Formula & Symmetry & Case & measured & Method & Remark & Result \\
\hline
zinc-blende HfC & - & - & HfC (Fm-3m): bulk modulus = 241 GPa (298 K) & PET-OMat-S (machine-learned potential) & - & incompressibility 153 GPa \\
Hf1 Si6 Ta2 & C222, no. 21 & - & - & r2SCAN meta-GGA & - & density 8.784 g/cm³; mean nearest-neighbour distance 2.587 Å; lattice constant a 4.846 Å; lattice parameter b 8.334 Å; c 6.637 Å; average of the 10 shortest interatomic distances from the Ta site 2.722 Å \\
Ba1 O6 Pb1 Zr2 & Pmm2, no. 25 & +3% [001] uniaxial strain & - & r2SCAN meta-GGA & doubtful & hole conductivity effective mass (directional harmonic mean) 0.996 m_0 \\
Cs2AgBiCl6 double perovskite & - & (111) in-plane biaxial strain of -3.6% & - & r2SCAN meta-GGA & - & hole conductivity effective mass (directional harmonic mean) 0.416 m_0; strain energy per atom 10.96 meV atom⁻¹; ⟨σ∥⟩ (tension positive) -1.523 GPa \\
C2 Ge4 Si5 Sn1 & Cm, no. 8 & - & - & rSCAN & - & electronic DOS in a window of about ±0.4 eV centered on the Fermi energy 0.045 states/eV per atom \\
ThCo2 & Fd-3m & - & - & r2SCAN meta-GGA & - & Poisson's ratio (Voigt–Reuss–Hill average) 0.388; longitudinal wave velocity of the polycrystalline aggregate 4.035 km s⁻¹; isotropic aggregate VS 1.726 km s⁻¹; Debye temperature (elastic) 233.6 K \\
InP & P-6m2 & - & InP (F-43m): density = 4.787 g/cm³ (300 K) & DFT (PBE) & - & density 5.513 g/cm³; mean nearest-neighbour distance 2.805 Å; lattice constant a 3.846 Å; c 3.428 Å; minimum In–neighbor distance d_min 2.805 Å \\
CuAu-type CuInTe2 & - & - & CuInTe2 (I-42d): volume = 29.33 Å³/atom (diffraction) & MS2 & - & cell volume per atom 29.4 Å³/atom \\